Simulation summary

crystal & symmetry & theory & mean atomic volume [Å³/atom] & experiment \\
\hline
RbLuO$_{2}$ & #194 & r2SCAN+D3(BJ)-ATM & 16.1 & RbLuO2 (R-3m): volume = 15.98 Å³/atom (diffraction) \\